{"compound": "Zr3TiO8", "space_group": "P-43m", "system": "+1.6% biaxial strain in the (001) plane", "method": "HSEsol", "calculated band gap E_g [eV]": 5.0}
{"compound": "tetragonal HgPbS₂", "space_group": "P4̄m2, No. 115", "method": "DFT-PBEsol", "remark": "doubtful: two programs disagree under PBEsol", "hole effective mass (harmonic mean over directions) [m_e]": 0.861}
{"compound": "SnGe3S4", "space_group": "Pm", "system": "-1.2% biaxial strain in the (001) plane", "measured": "Ge0.75Sn0.25S (Pnma): smallest direct gap 1.43 eV (nanostructure, diffuse reflectance)", "method": "GW (G₀W₀@HSE06)", "calculated E_g (direct) [eV]": 1.659}
{"compound": "tetragonal CaGa₂NiPt", "space_group": "I4̄m2, No. 119", "method": "hybrid DFT (HSE06)", "calculated band gap E_g [eV]": 0.0}
{"compound": "orthorhombic HfO₄Zr", "space_group": "Pmn2₁, No. 31", "system": "+1.5% uniaxial strain along [100]", "method": "DFT-PBEsol", "remark": "without LO-TO splitting", "highest Γ-point phonon frequency [cm-1]": 680}
{"compound": "orthorhombic CuO₂Sr", "space_group": "Cmcm, No. 63", "system": "at 2.5 GPa", "method": "PET-MAD-S 1.6 (machine-learned potential)", "volume [Å³/atom]": 14}
{"compound": "tetragonal MgO₃Zn₂", "space_group": "I4/mmm, No. 139", "measured": "MgO3Zn2 (alloy, P63mc): band gap 3.99 eV (film, optical transmission)", "method": "DFT-PBEsol", "calculated band gap E_g [eV]": 1.5}
{"compound": "cubic Ba₄O₃", "space_group": "P4̄3m, No. 215", "method": "B1WC", "calculated band gap E_g [eV]": 0.6}
{"compound": "orthorhombic CaSe₄Sr₃", "space_group": "Cmmm, No. 65", "method": "DFT-PBEsol", "formation enthalpy [eV atom⁻¹]": -2.1}
{"compound": "Sr2ZnBiAs", "space_group": "Cmc21", "method": "PET-OMat-S+D3(BJ) (machine-learned potential)", "bulk modulus [GPa]": 36}
{"compound": "orthorhombic AuLaPdPt", "space_group": "Pmmm, No. 47", "method": "PET-OMAD-S (machine-learned potential)", "remark": "without LO-TO splitting", "highest Γ-point phonon frequency [cm-1]": 135}
{"compound": "orthorhombic Ca₂LiPd₂", "space_group": "Immm, No. 71", "method": "r2SCAN+D3(BJ)-ATM", "N(E) within ~0.2 eV of E_F [states/eV per atom]": 0.356}
{"compound": "monoclinic O₆Pb₂SbY", "space_group": "C2/m, No. 12", "system": "+1.5% shear strain between [001] and [010]", "method": "MACE-MPA-0 (machine-learned potential)", "lowest zone-centre optic mode frequency (negative when imaginary) [cm-1]": -35.36}
{"compound": "orthorhombic Se₄Si₃", "space_group": "Pbam, No. 55", "system": "+1.6% uniaxial strain along [010], other dimensions held", "method": "DFT-PBEsol", "remark": "doubtful: a control may not isolate what it is meant to, or may not be quite as described", "strain energy per atom [meV atom⁻¹]": 1.611, "uniaxial stress (+ tensile, − compressive) [GPa]": 1.376}
{"compound": "orthorhombic AgAsS₄Sn", "space_group": "Imma, No. 74", "method": "DFT (r2SCAN)", "calculated band gap E_g [eV]": 0.6}
{"compound": "CaSb2ZrO6", "space_group": "R3", "method": "HSE06+BSE", "binding energy E_b of the lowest-energy direct exciton [eV]": 0.520, "photon energy of the first optically allowed exciton resonance [eV]": 4.108, "BSE refractive index at 589 nm": 2.259}
{"compound": "tetragonal BaBrCl", "space_group": "P4/nmm, No. 129", "method": "DFT (LDA)", "volume [Å³/atom]": 33}
{"compound": "orthorhombic O₄PbSi", "space_group": "C222₁, No. 20", "method": "LAK", "remark": "doubtful: it relaxed to a cell whose proportions differ from the given one's by over 8%", "calculated band gap E_g [eV]": 1.6}
{"compound": "rhombohedral BZr₂", "space_group": "R3̄m, No. 166", "method": "HSE12s", "N(E) within ~0.2 eV of E_F [states/eV per atom]": 0.445}
{"compound": "trigonal MgSe₆Zn₅", "space_group": "P3m1, No. 156", "method": "N12", "remark": "doubtful: it includes the strain energy of another functional's geometry", "formation enthalpy [eV atom⁻¹]": -0.7}
{"compound": "cubic CsKS", "space_group": "F4̄3m, No. 216", "method": "DFT (r2SCAN)", "remark": "doubtful", "hole effective mass (harmonic mean over directions) [m_e]": 2.467}
{"compound": "rhombohedral As₂In₅Sb₃", "space_group": "R3m, No. 160", "method": "optB86b-vdW", "remark": "doubtful: it includes the strain energy of another functional's geometry", "formation enthalpy [eV atom⁻¹]": -0.1}
{"compound": "monoclinic Be₅NbO₆", "space_group": "C2/m, No. 12", "method": "MS-PBEl", "remark": "doubtful: a missing or small moment may come from starting with too little spin, or none", "N(E) within ~0.4 eV of E_F [states/eV per atom]": 0.300}
{"compound": "Heusler FeCo2Ge", "space_group": "Fm-3m", "system": "+2.4% uniaxial strain along [110], other dimensions held", "measured": "unstrained FeCo2Ge (full-Heusler, Fm-3m): saturation moment per atom 1.425 μB", "method": "MS-PBEl", "net magnetization [μB/atom]": 1.5}
{"compound": "cubic GePd", "space_group": "P2₁3, No. 198", "method": "DFT-PBEsol", "remark": "without LO-TO splitting", "highest Γ-point phonon frequency [cm-1]": 182}
{"compound": "Ca2AlTaO6", "space_group": "Fm-3m", "method": "DFT-PBEsol", "calculated band gap E_g [eV]": 3.6}
{"compound": "tetragonal MoSi", "space_group": "P4/nmm, No. 129", "method": "DFT-PBEsol", "bulk modulus [GPa]": 235}
{"compound": "hexagonal GeMn₃", "system": "+2.4% biaxial strain in the (11-20) plane", "method": "DFT (r2SCAN)", "lowest zone-centre optic mode frequency (negative when imaginary) [cm-1]": 107.6}
{"compound": "weberite-type La₃O₇Ta", "space_group": "Cmcm, No. 63", "measured": "band gap 4.6 eV (orthorhombic weberite)", "method": "rev-vdW-DF2", "calculated band gap E_g [eV]": 3.5}
{"compound": "hexagonal CoTe", "space_group": "P6₃/mmc, No. 194", "method": "DFT (LDA)", "calculated band gap E_g [eV]": 0.0}
{"compound": "monoclinic C₃Sc₈Si₃", "space_group": "C2, No. 5", "method": "DFT (r2SCAN)", "remark": "doubtful: the cell and its end members may not have kept one structure", "alloy formation enthalpy from the I4̄3d parent compounds Sc₄C₃ and Sc₄Si₃ [meV atom⁻¹]": 135.6}
{"compound": "orthorhombic CdS₃SeZn₃", "space_group": "Pmm2, No. 25", "method": "DFT (r2SCAN)", "low-frequency dielectric constant": 9}